r2SCAN+D4 gives BeBr2 (No. 72) a unit-cell parameter a of 5.584 Å, a unit-cell edge length b of 10.495 Å and a lattice constant c of 5.532 Å. As measured, BeBr2 (Ibam) has a = 5.569, b = 10.405, c = 5.543 Å (diffraction, on the paper's own axes).